* ordered W0.5Mo0.5STe, atomically thin sheet, biaxially strained in plane by +3%: HSE06@PBE calculated smallest direct gap 1.314 eV
* trigonal AgCuCl2 [No. 156], at 6 GPa: HSEsol calculated smallest direct gap 1.954 eV
* Al2PAs [R3m], +1.5% biaxial strain in the (11-20) plane: HSE06@PBE calculated smallest direct gap 2.829 eV
* Cd3ZnBr8, sheet: RPBE calculated smallest direct gap 3.674 eV
* monoclinic PbSnSSe [No. 6], (001) biaxial strain, ε = -3%: B3PW91 calculated smallest direct gap 1.615 eV
* orthorhombic lithium magnesium nitride, (100) plane strained biaxially by -4.5%, remaining dimensions unchanged: DFT-PBE calculated smallest direct gap 2.277 eV [expt.: unstrained LiMgN (alloy, Fm-3m): band gap = 3.3 eV]
* cubic RbBr (rubidium bromide) [No. 216]: DFT-r2SCAN calculated smallest direct gap 4.698 eV [expt.: RbBr (Fm-3m): optical gap = 6.6 eV (lowest absorption peak)]
* orthorhombic Al3NPAs [No. 44]: DFT-PBEsol calculated smallest direct gap 0.420 eV
* 2H-WTe2 [P63/mmc], -1.5% biaxial strain in the (0001) plane: PBE0@PBE calculated smallest direct gap 2.350 eV
* ScInGa2O6 [R3], +1.5% biaxial strain in the (0001) plane: HSEsol calculated smallest direct gap 4.352 eV
* GeBi2Sb2Se7 [P3m1], +0.5% biaxial strain in the (0001) plane: HSE06@PBE (remark: doubtful: the step to a band edge, which was taken from another method's bands, may not hold here) calculated smallest direct gap 0.304 eV
* monoclinic Ge2Sc2Te5 [No. 8]: B3LYP calculated smallest direct gap 2.166 eV